* hexagonal GdInO3, N dopant on an O site (site 4 of 4), 1/18 substitution: HSE06 calculated HOMO-LUMO gap 2.435 eV, total spin moment per cell 43 Bohr magnetons, largest local spin magnetic moment μ_spin 6.868 Bohr magnetons
* LaTaN2O(110) slab (space group Pmc21), 9.9 Å thick film: HISS calculated minimum direct band gap 3.508 eV [experiment: bulk LaTaN2O (alloy, Imma): band gap 2.0 eV (optical measurement)]